Simulation summary

We ran HSE06@PBE on SnMg2GeO6 in R3 and found that its calculated band gap is 3.82 eV.
When ordered Cd0.5Zn0.5O in P3m1 is calculated with r2SCAN meta-GGA, the calculated band gap is 0.23 eV.
Experimentally, Mg0.5Zn0.5O (alloy) has a band gap of 4.5 eV (film, metastable solid solution). When MgZnO2 in Pmc21 (+2% uniaxial strain along [100]) is calculated with r²SCAN+D3(BJ), the calculated band gap is 2.69 eV.
We ran HSE06 hybrid DFT on ordered AlAs0.5Sb0.5 in R3m and found that its calculated band gap is 1.10 eV.
When Co7GeSi in P3m1 is calculated with SCAN, the calculated band gap is 0.00 eV.
We ran PBE0@PBE on ordered Ge0.375Si0.625 in Cm (+0.75% [100] uniaxial strain) and found that its calculated band gap is 1.56 eV.
We ran r²SCAN+SOC on Mo2Ta2SeTe7 in Pm (+0.75% (001) biaxial strain) and found that its calculated band gap is 0.00 eV.
When InZnBiS4 in I-4 (at 0.5 GPa) is calculated with r2SCAN meta-GGA, the calculated band gap is 1.64 eV.
We ran PBE0@PBE on K2MgHfO4 in C2/m and found that its calculated band gap is 6.35 eV.
Experiment gives Hf3S5Se (alloy, P-3m1) a band gap of 1.73 eV (300 K, optical absorption edge). When Hf3S5Se in P3m1 is calculated with PBE+D3(BJ), the calculated band gap is 0.44 eV.
We ran DFT (PBE) on a sheet of Ge2CrMoTe6 and found that its calculated band gap is 0.25 eV.
In experiments on HfO2 (phase not stated), the band gap is 6.0 eV (gate dielectric). When fluorite hafnium dioxide is calculated with r²SCAN+rVV10, the calculated band gap is 4.34 eV.